With PBEsol+D4, we obtain for tetragonal SrC2 (I4/mmm) a volume per atom of 18.2 Å3/atom. Experiment gives it a volume of 19.09 Å³/atom (diffraction).
With CHGNet 0.3.0 (machine-learned potential), we obtain for L12 NbCo3 (Pm-3m) a volume per atom of 12.2 Å3/atom.
With HSE06@PBE, we obtain for Al3Ga2P2As3 (Imm2) (-1% biaxial strain in the (100) plane) a calculated direct gap E_g,dir of 2.010 eV.
Calculations on Zr3HfO8 (C2/m) with PBE yield a volume per atom of 13.0 Å3/atom.
With LDA, we obtain for TiW4 (R-3m) a calculated band gap of 0.00 eV.
Calculations on Ru4GeSi3 (R3) (+1.2% uniaxial strain along [0001]) with PBEsol yield a volume per atom of 13.3 Å3/atom.
Calculations on Si with HSE06 yield a calculated direct gap E_g,dir of 3.350 eV. Measurements on it find a smallest direct gap of 3.4 eV (298 K, at Γ).
Calculations on ZnS (P6_3mc) (started as P63mc (form 1)) with HSE06@PBE yield a calculated direct gap E_g,dir of 3.163 eV. Measurements on ZnS (zinc blende, F-43m) find a band gap of 3.68 eV (direct, bulk).
Calculations on ScInO3 (Pm-3m) with PBEsol (remark: without LO-TO splitting) yield a highest-frequency Γ mode without LO–TO splitting of 688 cm^-1.
With PW91, we obtain for Sn2CuAg5 (Pmm2) (-1% uniaxial strain along [010]) a volume per atom of 18.8 Å3/atom.
Calculations on GeSiC2 (P-4m2) with GW (G₀W₀@LDA) yield a calculated direct gap E_g,dir of 2.674 eV.
Calculations on Mg16HoCo12 (I-43m) with PBE yield a unit-cell parameter a of 9.784 Å.
Calculations on Ge3SiO8 (P2) (-0.75% biaxial strain in the (100) plane) with PBEsol yield a unit-cell parameter a of 4.292 Å, a cell length b of 5.234 Å, a unit-cell edge length c of 4.682 Å, a density of 5.905 g/cm^3, an average nearest-neighbor distance ⟨d_NN⟩ of 1.820 Å and a shortest Si–X distance (X in the first shell) of 1.775 Å.
With rVV10, we obtain for PtOTe (P3m1) a G_VRH of 15.71 GPa, a Young's modulus E in the Hill approximation of 44.74 GPa, an elastic stiffness constant C11 of 179.4 GPa, an elastic stiffness constant C12 of 82.99 GPa, an elastic stiffness constant C13 of 69.63 GPa and an elastic stiffness constant C33 of 111.4 GPa.
With PBE, we obtain for CdLiPO4 (Pnma) (remark: doubtful: it includes the strain energy of another functional's geometry) a ΔE_f of -2.07 eV/atom.
Calculations on high-temperature clinoenstatite (MgSiO3) (C2/c) (+1% uniaxial strain along [100]) with PBE yield a maximum first-shell bond length around oxygen of 1.683 Å and an average transverse strain of -0.299 %.
With PBE, we obtain for ZnCdSe2 (Pmn2_1) a calculated direct gap E_g,dir of 0.694 eV. In experiments on ZnCdSe2 (alloy, F-43m), the band gap is 2.1 eV (experimental value quoted from Adachi's 2009 compilation).
Calculations on ReW2NbS8 (Pmm2) (-0.8% biaxial strain in the (010) plane) with LDA yield a calculated band gap of 0.00 eV.
Calculations on InAg5AsO6 (P312) (+0.5% biaxial strain in the (0001) plane) with PBEsol yield a unit-cell parameter a of 5.593 Å, a unit-cell edge length c of 6.359 Å, a density of 7.953 g/cm^3, an average nearest-neighbor distance ⟨d_NN⟩ of 2.054 Å, a shortest In–X distance (X in the first shell) of 2.188 Å and a maximum first-shell bond length around indium of 2.188 Å.
With GW (G₀W₀@PBE), we obtain for KNaO (F-43m) a calculated band gap of 3.07 eV.
Calculations on RbLaCuO3 (Imm2) with PBEsol yield an electronic density of states near the Fermi level (within about 0.2 eV) of 0.154 states/eV per atom.
Calculations on Mg3P2 (Pn-3m) with PBE yield a lowest ω_opt(Γ) (< 0 if imaginary) of -26.68 cm^-1.
Calculations on trigonal Se (P3_221) (-1% biaxial strain in the (0001) plane) with PBE+D3(BJ) (remark: doubtful: it relaxed to a cell whose proportions differ from the given one's by over 8%) yield a strain energy per atom of 0.577 meV/atom and a mean biaxial stress (tension positive) of -0.330 GPa.
Calculations on CaF2-type NiSi2 (at 4 GPa) with WC yield a calculated band gap of 0.00 eV.
With SevenNet-0 (machine-learned potential), we obtain for CrVTiN3 (P3m1) (remark: doubtful: it relaxed to a cell whose proportions differ from the given one's by over 8%; without LO-TO splitting) a highest-frequency Γ mode without LO–TO splitting of 659 cm^-1.
With PBE, we obtain for Cd2SSe (P-4m2) (-3.6% biaxial strain in the (001) plane) a perpendicular strain ε_⊥ along the (001) normal of 4.866 %.
Calculations on 2H-Ge (+3.6% biaxial strain in the (0001) plane) with LDA yield a calculated band gap of 0.00 eV.
Calculations on VNbTi2O8 (Pmmm) (+1% biaxial strain in the (100) plane) with PBEsol yield a maximum first-shell bond length around oxygen of 2.021 Å and a perpendicular strain ε_⊥ along the (100) normal of -0.722 %.
Calculations on NaCl with GW (G₀W₀@PBE) yield a calculated direct gap E_g,dir of 8.136 eV. As measured, it has a band gap of 8.6 eV (NaCl structure).
Calculations on YIn3O6 (R3) with SevenNet-0 (machine-learned potential) yield a ΔE_f of -2.08 eV/atom.
With SevenNet-l3i5 (machine-learned potential), we obtain for Al3B3N4As2 (Amm2) (remark: doubtful: it includes the strain energy of another functional's geometry) a ΔE_f of -0.33 eV/atom.
With PBEsol, we obtain for MnFeGe (P63/mmc) (+0.5% biaxial strain in the (0001) plane) an electronic density of states near the Fermi level (within about 0.2 eV) of 0.815 states/eV per atom, a spin polarisation near the Fermi level of -0.42 %, a maximum spin magnetic moment on a single atom of 2.235 μ_B, a strain energy per atom of 0.959 meV/atom and a mean biaxial stress (tension positive) of 2.533 GPa.